DFT-PBEsol predicts that Ni2HfGa [Fm-3m, no. 225] has a cell parameter a of 6.001 angstrom. When Ni2HfGa (Fm-3m) is measured, a = 6.045 Å (diffraction).
vdW-DF2 predicts that double perovskite Cs2NaFeCl6 [Fm-3m] has a formation energy from the elements of -1.81 eV per atom.
revPBE predicts that copper sulphate [Pnma, no. 62] (remark: it relaxed far from the starting structure) has a cell parameter a of 8.196 angstrom, a b of 7.190 angstrom and a cell parameter along the c axis of 5.425 angstrom. Experiment gives it a = 8.39, b = 6.69, c = 4.83 Å (diffraction, on the paper's own axes).
rVV10 gives perovskite strontium metagermanate a formation energy from the elements of -2.34 eV per atom.